## BaFeSTe in #25
GGA-PBE results
near-Fermi-level density of states (DOS, window half-width ≈ 0.2 eV): 0.905 states/eV per atom
electron spin polarization in an energy window around EF: -59.05 %
maximum atom-resolved spin moment: 2.529 Bohr magnetons

## Hf₂TiCrN₄ in #10
GGA-PBEsol results
near-Fermi-level density of states (DOS, window half-width ≈ 0.4 eV): 0.427 states/eV per atom
maximum atom-resolved spin moment: 1.854 Bohr magnetons

## Heusler MnFe₂Al, +2.4% [110] uniaxial strain
GGA-PBEsol results
remark: not the ground state
total magnetic moment per atom: 0.51 Bohr magnetons per atom
measured: unstrained MnFe2Al (Fm-3m): saturation moment per atom 0.3425 μB (2 K, spontaneous magnetization)

## MgZnO₂ in #160, under biaxial strain of +2.4% in the (0001) plane, other dimensions fixed
PET-OMAD-S (machine-learned potential) results
energy relative to the unstrained structure: 12.56 meV per atom
avg. in-plane stress (+ = tension): 6.726 GPa

## platinum in #225
GGA-PBEsol results
incompressibility: 292 GPa
measured: bulk modulus 277 GPa (fcc)

## CuPt-ordered InGaSb2 in R3m, +2.4% biaxial strain in the (0001) plane
GGA-PBE results
a-axis lattice constant: 4.655 angstrom
lattice parameter c: 22.03 angstrom
density ρ: 5.158 g/cm3
mean nearest-neighbour (NN) spacing: 2.765 angstrom
shortest Sb–X distance (X in the first shell): 2.698 angstrom
longest center-to-vertex distance in the Sb coordination polyhedron: 2.872 angstrom

## TlSe-type InGaSe₂ in #140, biaxially strained by -3% in the (100) plane
r²SCAN results
energy relative to the unstrained structure: 11.30 meV per atom
avg. in-plane stress (+ = tension): -2.329 GPa

## HfCrC in #156
GGA-PBEsol results
near-Fermi-level density of states (DOS, window half-width ≈ 0.2 eV): 0.895 states/eV per atom
mean magnitude of the group velocity on the Fermi surface: 2.050 10⁵ m/s
electron spin polarization in an energy window around EF: -20.78 %
maximum atom-resolved spin moment: 0.680 Bohr magnetons
orientationally averaged unscreened plasma frequency: 3.218 eV
basal-plane Drude plasma energy ħω_p: 3.584 eV

## AgCuIn₄ in #97, under biaxial strain of -3% in the (110) plane, other dimensions fixed
GGA-PBEsol results
mean nearest-neighbour (NN) spacing: 2.752 angstrom
shortest Cu–X distance (X in the first shell): 2.592 angstrom
longest center-to-vertex distance in the Cu coordination polyhedron: 2.854 angstrom

## WMoS₄, 2D sheet
GGA-PBE results
ionization potential (IP): 5.85 eV

## W₃MoS₂Se₆ in #156, -1% [11̄00] uniaxial strain
HSE06@PBE results
calculated minimum vertical band gap: 1.741 eV

## Pb₄SnTe₅ in #12
GGA-PBEsol results
remark: doubtful
hole effective mass mh* harmonically averaged over directions: 0.090 m0

## MgCdZnO₃ in #156, biaxially strained by -1% in the (112̄0) plane
GW (G₀W₀@PBE) results
calculated minimum vertical band gap: 2.433 eV

## holmium monobismuthide in #225, [110]–[001] shear strain: +1.5%
GGA-PBEsol results
mean nearest-neighbour (NN) spacing: 3.140 angstrom
shortest Bi–X distance (X in the first shell): 3.140 angstrom
longest center-to-vertex distance in the Bi coordination polyhedron: 3.140 angstrom

## Pb₂ZrSnO₆ in #38
GGA-PBEsol results
longest center-to-vertex distance in the O coordination polyhedron: 2.187 angstrom

## Zn₃As₂S₂Cl₈ in #12
GGA-PBEsol results
electron effective mass: 1.62 m0

## In₂SeS in #187
GW (G₀W₀@PBE) results
calculated minimum vertical band gap: 1.144 eV

## WTiO₄ in #65
GGA-PBE results
near-Fermi-level density of states (DOS, window half-width ≈ 0.2 eV): 0.626 states/eV per atom
Hill-averaged shear modulus GH: 106.3 GPa
VRH-averaged elastic modulus E: 277.7 GPa

## rutile germanium(IV) oxide, +1.6% [100] uniaxial strain
rigid-ion Morse (force field) results
remark: without LO-TO splitting
highest Γ-point phonon frequency: 963 1/cm
measured: unstrained GeO2 (rutile, P42/mnm): highest zone-centre phonon 870 cm⁻¹ (single crystal, B2g, Raman)

## zinc telluride in #186
GGA-PBEsol results
cell volume per atom: 28.0 Å3/atom
measured: ZnTe (F-43m): volume 28.22 Å³/atom (diffraction)

## TaWAs₂Cl₂ in #187, 8 GPa
optB88-vdW results
near-Fermi-level density of states (DOS, window half-width ≈ 0.2 eV): 0.477 states/eV per atom

## NaAgO in P-42m
GGA-PBE results
remark: without LO-TO splitting
highest Γ-point phonon frequency: 490 1/cm

## scandium monotelluride in #225
GGA-PBE results
remark: without LO-TO splitting
highest Γ-point phonon frequency: 194 1/cm

## Hf₂SnO₆ in #71
MACE-MPA-0 (machine-learned potential) results
formation energy from the elements: -2.96 eV per atom